Computed values

According to BEEF-vdW, SrPtAl in P2₁3 has a volume per atom of 26.0 Å³/atom.
According to rev-vdW-DF2+SOC, TaTi2 in Fd-3m has a magnetic moment of 0.49 μB/atom.
At the r²SCAN level, Ca2FeO3Cl in P4/nmm (-2% biaxial strain in the (001) plane) shows a volume per atom of 14.2 Å³/atom. Measurements on unstrained Ca2FeO3Cl (P4/nmm) find a volume of 14.44 Å³/atom (diffraction).
According to HSEsol, Ba2CdF6 in I4/mmm has a computed minimum vertical band gap of 6.924 eV.